At the r2SCAN level, HgNa₂Br₃Cl [No. 38] shows a density of 4.304 g/cm³, a mean distance to the nearest neighbour of 2.761 Å, a lattice constant a of 4.161 Å, a lattice constant b of 11.37 Å, a lattice constant c of 8.514 Å and a mean distance from Br to its 4 nearest neighbours of 2.920 Å.
According to PBEsol, Ga₂K₂S₂TeSe [No. 6] has a density of 3.239 g/cm³, a mean distance to the nearest neighbour of 2.460 Å, a lattice constant a of 4.468 Å, a lattice constant b of 3.949 Å, a lattice constant c of 14.21 Å and a β of the conventional cell of 92.71 °.
According to r2SCAN, Al₂Ba [No. 227] has a density of 4.122 g/cm³, a mean distance to the nearest neighbour of 3.182 Å, a lattice constant a of 8.511 Å and a mean distance from the Al site to its 6 nearest neighbours of 3.009 Å. Experimentally, it has a = 8.702 Å.
At the r2SCAN level, β-LiAl [Fd-3m] (+2.25% biaxial strain in the (110) plane) shows a density of 1.698 g/cm³, a mean distance to the nearest neighbour of 2.754 Å, a shortest distance from Al to its first shell of neighbours of 2.754 Å, a longest distance from Al to its first shell of neighbours of 2.812 Å and a strain normal to the (110) plane of -0.515 %. In the lab, unstrained LiAl (δ, cubic, Fd-3m) shows a density of 1.725 g/cm³.
According to r2SCAN, ScSbCo₂O₆ [No. 146] (remark: not the ground state) has a density of 5.722 g/cm³, a mean distance to the nearest neighbour of 2.005 Å, a lattice constant a of 5.225 Å, a lattice constant c of 14.01 Å and a mean distance from the Co site to its 6 nearest neighbours of 2.136 Å.
According to r2SCAN, RhNb₃ [No. 225] has a density of 9.490 g/cm³, a mean distance to the nearest neighbour of 2.789 Å, a lattice constant a of 6.440 Å and a shortest distance from Rh to another atom of 2.789 Å.
At the r2SCAN level, Pd₂NbTa [No. 99] shows a density of 12.27 g/cm³, a mean distance to the nearest neighbour of 2.700 Å, a lattice constant a of 3.298 Å, a lattice constant c of 6.057 Å and a mean distance from the Nb site to its 14 nearest neighbours of 2.981 Å.
According to r2SCAN, Al₂GaBSb₄ [No. 160] has a density of 4.864 g/cm³, a mean distance to the nearest neighbour of 2.520 Å, a lattice constant a of 4.207 Å, a lattice constant c of 41.53 Å and a mean distance from the Sb site to its first shell of neighbours of 2.580 Å.
According to r2SCAN, CdZn5Se6 [P-4m2] has a density of 5.338 g/cm³, a mean distance to the nearest neighbour of 2.473 Å, a lattice constant a of 4.049 Å, a lattice constant c of 17.32 Å and a mean distance from the Se site to its 4 nearest neighbours of 2.488 Å.
At the r2SCAN level, HfBaN₂ [No. 129] shows a density of 7.968 g/cm³, a mean distance to the nearest neighbour of 2.229 Å, a lattice constant a of 4.132 Å, a lattice constant c of 8.393 Å and a mean distance from the Hf site to its 5 nearest neighbours of 2.145 Å. In the lab, HfBaN2 (P4/nmm) shows a = 4.128, c = 8.382 Å (powder, diffraction).
According to r2SCAN, Cd₂NH [No. 166] has a density of 7.307 g/cm³, a mean distance to the nearest neighbour of 2.357 Å, a lattice constant a of 3.425 Å, a lattice constant c of 16.09 Å and a mean distance from the Cd site to its 6 nearest neighbours of 2.392 Å.
According to PBEsol, ZnScMg [No. 189] has a density of 3.862 g/cm³, a mean distance to the nearest neighbour of 2.770 Å, a lattice constant a of 7.504 Å, a lattice constant c of 3.561 Å and a mean distance from the Sc site to its 15 nearest neighbours of 3.240 Å.